DFT results

With PBEsol+SOC, we obtain for tetragonal tungsten disilicide [I4/mmm] an electrical resistivity along the a axis at 300 K of 13 μΩ-cm and a ρ_c(300 K) of 8.8 μΩ-cm. When it is measured, the resistivity is 14.3 μΩ cm (alpha, tetragonal MoSi2-type, single crystal, in the basal plane, 300 K, four-probe resistivity) and the resistivity is 11.2 μΩ cm (alpha, tetragonal MoSi2-type, single crystal, along c, 300 K, four-probe resistivity).
Calculations on RuP3O9 [C2/c] with r2SCAN meta-GGA (remark: has imaginary modes) yield a largest imaginary phonon frequency of -86 cm^-1, a high-frequency edge of the phonon DOS of 1290 cm^-1 and a highest LO phonon frequency at Γ of 1289 cm^-1.
Calculations on Ag3SbO4 [P4122] with r2SCAN+SOC (remark: The undoped crystal's own electrons and holes change the coefficient by 10 μV/K or more up to 10¹⁹ per cm³ at 300 K, up to 10²⁰ at 600 K and up to 10²¹ at 900 K, and the second set's often at heavier doping and lower temperature too. Those values, of which some even have their sign reversed, hang on the gap, and on giving electrons and holes the same relaxation time. r2SCAN usually makes a gap too narrow. HSE06 gives these bands a gap of 1.04 eV) yield an intrinsic a-axis conductivity per unit relaxation time (σ_a/τ) at T = 300 K of 0.028 ×10¹⁸ per Ω m s, an intrinsic a-axis conductivity per unit relaxation time (σ_a/τ) at T = 600 K of 0.76 ×10¹⁸ per Ω m s, an intrinsic a-axis conductivity per unit relaxation time (σ_a/τ) at T = 900 K of 2.7 ×10¹⁸ per Ω m s, an undoped electrical conductivity over relaxation time along the c axis at 300 K of 0.035 ×10¹⁸ per Ω m s, an undoped electrical conductivity over relaxation time along the c axis at 600 K of 0.90 ×10¹⁸ per Ω m s and an undoped electrical conductivity over relaxation time along the c axis at 900 K of 3.0 ×10¹⁸ per Ω m s.
Calculations on p-type carriers in La2ScTaO7 [Imma] with HSE06+SOC yield an absolute Seebeck coefficient S(T = 300 K) at doping level N = 1e+18 cm⁻³ of 626 μV/K, an absolute Seebeck coefficient S(T = 300 K) at doping level N = 1e+19 cm⁻³ of 429 μV/K, an absolute Seebeck coefficient S(T = 300 K) at doping level N = 1e+20 cm⁻³ of 240 μV/K and an absolute Seebeck coefficient S(T = 300 K) at doping level N = 1e+21 cm⁻³ of 90 μV/K.